First-principles data

## NiAlS2 in I-42d, (110) surface, 3.7 Å film
PBEsol+DMFT results
computed band gap: 2.1 eV

## ZrSe2 in R-3m, sheet, 3 layers
TASK results
electron affinity: 4.9 eV
observed: ZrSe2 (P-3m1): electron affinity 5.02 eV ((001) face, photoemission threshold minus known band gap)

## CoRh₇Al₈ in I4/mmm, two dopants in close proximity
HISS results
density of states within about 0.4 eV of the Fermi level: 0.185 states/eV per atom

## TiRhCo4 in F-43m, neutral Rh-on-Ti antisite, 24-atom cell
PBEsol+DMFT results
largest lasting moment of a d shell in the paramagnet: 0.664 μB
largest instantaneous moment of a d shell: 1.599 μB

## Cr₂InCl₆ in P3̄1m
HSE06 results
magnetic moment: 0.8 μB per atom

## Y₂ScZr₃N₆ in C2/m, (010) surface, 4.9 Å thick film
LDA results
density of states within about 0.2 eV of the Fermi level: 0.528 states/eV per atom

## Ni2TlSe2 in I4/mmm
PBEsol results
density of states within about 0.4 eV of the Fermi level: 0.953 states/eV per atom

## K2SrZn2Se2S2 in Cm
SevenNet-0+D3(BJ) (machine-learned potential) results
formation energy: -1.3 eV per atom